Computed values

Q: What does r2SCAN+rVV10 give for tetragonal Li₅AuBi₂ [I-42d]?
A: The bulk modulus B0 is 35 GPa.

Q: What does r2SCAN+rVV10 give for orthorhombic MnNi₆GeTe [Cmcm]?
A: The volumetric mass density is 8.42 g cm⁻³, the E_coh is 4.62 eV atom⁻¹ and the density of states at the Fermi level is 0.381 per eV per atom.

Q: What does r2SCAN meta-GGA give for cubic LiF [Fm-3m]?
A: The volumetric mass density is 2.71 g cm⁻³, the energy relative to competing phases is -764 meV atom⁻¹ and the E_coh is 4.40 eV atom⁻¹.
As measured, it has a density of 2.6 g/cm³ (rock-salt) and a cohesive energy of 854.33 kJ/mol, or 4.4273 eV per atom (standard enthalpy of atomisation at 298 K).

Q: What does PBEsol+DMFT at 600 K give for orthorhombic Cd₂FeO₄ [Pbam] (double counting: following, kelvin: 600)?
A: The magnetic-ion share of the DOS at whichever edge of that gap has the smaller share is 0.0 %.

Q: What does DD-r2SCANH with spin-orbit coupling give for monoclinic Ga₂Al₄O₉ [C2/m]?
A: The computed E_gap is 7.2 eV.

Task: estimate the r2SCAN meta-GGA result for Li4HfO3F2 [Immm].
Answer: V/N 9 Å³/atom

Task: estimate the r2SCAN+rVV10 result for cubic TlPaS₃ [Fd-3m].
Answer: V/N 31 Å³/atom

Task: estimate the r2SCAN+rVV10 result for cubic Rb₂NaTmCl₆ [Fm-3m].
Answer: V/N 29 Å³/atom
Experimentally, Rb2NaTmCl6 (P4/nbm) has a volume of 29.38 Å³/atom (diffraction).

Task: estimate the PBE0 result for hexagonal LiPbLuF₆ [P-6].
Answer: V/N 13 Å³/atom

Q: What does r2SCAN+rVV10 give for PdNb2S5 [Cmcm]?
A: The magnetic moment is 0.0 μB/atom.

Q: What does rev-vdW-DF2 give for trigonal GeNCl [P3m1]?
A: The ΔHf is -0.3 eV atom⁻¹.

Task: estimate the r2SCAN meta-GGA result for triclinic Li₅V₃Te₇O₃₀ [P1].
Answer: V/N 12 Å³/atom

Q: What does r2SCAN meta-GGA give for hexagonal KPdSe [P6₃/mmc]?
A: The ΔHf is -0.8 eV atom⁻¹.

Q: What does HSE06 hybrid DFT give for cubic ordered CuI₀.₇₅Br₀.₂₅ [P-43m]?
A: The computed E_gap is 2.5 eV.

Q: What does r2SCAN+rVV10 give for orthorhombic BeBr₂ [Ibam]?
A: The ΔHf is -1.1 eV atom⁻¹.
Experimentally, it has a formation enthalpy of -1.28 eV/atom (298 K).

Q: What does r2SCAN meta-GGA give for hexagonal Y₂Zn₃Bi₄ [P6₃/mmc]?
A: The ΔHf is -0.4 eV atom⁻¹.